Simulation summary

At the PET-MAD-S 1.6 (machine-learned potential) level, InCdS2Cl [P2/m, No. 10] shows a formation energy of -0.79 eV/atom.

At the DFT (PBEsol) level, VTaO5 [P2/m, No. 10] shows a cell volume per atom of 12.1 Å³ per atom. In experiments on VTaO5 (Pnma), the volume is 16.19 Å³/atom (diffraction).

According to SevenNet-l3i5 (machine-learned potential), In2Pt10CTe [Pmmm, No. 47] has a cell volume per atom of 16.8 Å³ per atom.

At the AM05 level, Hf2GeO6 [P-3m1, No. 164] shows a calculated bandgap energy of 2.24 eV.

At the DFT-LDA level, a two-dimensional crystal of GST-124 (using the SnSb2Te4 cell parameters) shows a calculated minimum vertical band gap of 0.824 eV.

According to DFT (PBE), niobium(III) nitride [P-62m, No. 189] has a formation energy of -1.18 eV/atom. Measurements on NbN (phase not stated) find a formation enthalpy of -56.2 kcal/mol, or -1.22 eV/atom (298 K).

According to DFT (r2SCAN), InCo2Sb [P21, No. 4] (+1.5% uniaxial strain parallel to [001]) (remark: doubtful: the average over energy may be far from the value at the Fermi level itself, and can even change the other way) has a density of states within about 0.2 eV of the Fermi energy of 0.561 states/eV per atom.

At the DFT-LDA level, SnGe4SiN8 [R3m, No. 160] shows a m_h* (harmonic average over directions) of 0.820 m_e.

According to DFT (PBE), rutile niobium(IV) oxide has a formation energy of -2.57 eV/atom. In experiments on it, the formation enthalpy is -797 kJ/mol (rutile type).

At the DFT (r2SCAN) level, ZnCdMg6O8 [P2/m, No. 10] shows a cell volume per atom of 9.8 Å³ per atom.

According to MACE-MPA-0 (machine-learned potential), Sn2Ge2SeS2Te [P1, No. 1] has a formation energy of -0.26 eV/atom.

According to MACE-MPA-0 (machine-learned potential), Ir4GeSi [R-3m, No. 166] has a shear modulus (VRH average) of 79.10 GPa, an E_Hill of 213.3 GPa, a VRH Poisson's ratio of 0.348, a polycrystalline longitudinal elastic wave velocity v_l of 4.694 km s⁻¹, a transverse elastic wave velocity in the polycrystal of 2.264 km s⁻¹ and a θ_D^el of 303.2 K.

According to DFT (r2SCAN), Co2IrTi [P4/mmm, No. 123] has a cell volume per atom of 12.3 Å³ per atom.

According to PBE+D3(BJ), Ga2In2Se3Te [Cm, No. 8] (+3% isotropic strain within the (100) plane) has a cell volume per atom of 29.2 Å³ per atom.

At the rev-vdW-DF2 level, MnBiS3 [C2/m, No. 12] (remark: doubtful) shows a m_h* (harmonic average over directions) of 0.745 m_e.

According to PBE0@PBE, sodium tetrafluoroaurate(III) [I4/mcm, No. 140] (-1% isotropic strain within the (110) plane) has a calculated minimum vertical band gap of 4.866 eV.

According to DFT (PBE), lanthanum sesquioxide [P6/mmm, No. 191] (initialized in the P-62m phase) has a lowest optical-branch frequency at the BZ center (negative for an imaginary mode) of 61.82 cm⁻¹ and an average high-frequency dielectric constant of 3.675. In experiments on La2O3 (P-3m1), the electronic permittivity is 4 (from refractive index squared).

At the PET-MAD-S 1.6 (machine-learned potential) level, Zr3Hf2N5 [R-3m, No. 166] shows a cell volume per atom of 12.0 Å³ per atom.

At the HSE06@PBE level, PtNa2H6 [Fm-3m, No. 225] (+3% (001) biaxial strain, out-of-plane dimension fixed) shows a calculated bandgap energy of 4.47 eV.

At the optB88-vdW level, Ni3Co2Si10 [Immm, No. 71] (ε = +2.4% along [010], all other strain components zero) shows a density of states within about 0.4 eV of the Fermi energy of 0.184 states/eV per atom.

At the revPBE level, RuH3 [R-3c] (remark: doubtful: it includes the strain energy of another functional's geometry) shows a formation energy of 0.46 eV/atom.

According to PBE+D3, Cu3AuMg2 [R-3m, No. 166] (+0.75% isotropic strain within the (0001) plane) has a density of states within about 0.2 eV of the Fermi energy of 0.432 states/eV per atom.

At the GFN1-xTB (tight binding) level, InGaN2 [R3m] (-1% uniaxial strain along [0001]) shows a cell volume per atom of 14.9 Å³ per atom.

At the DFT (PBEsol) level, elemental manganese [Fm-3m, No. 225] shows a calculated density of 8.814 g/cm^3, an average nearest-neighbor distance of 2.446 Å, an a of 3.459 Å and an average of the 12 shortest interatomic distances from the Mn site of 2.446 Å. Measurements on Mn (bcc) find a density of 7.47 g/cm³.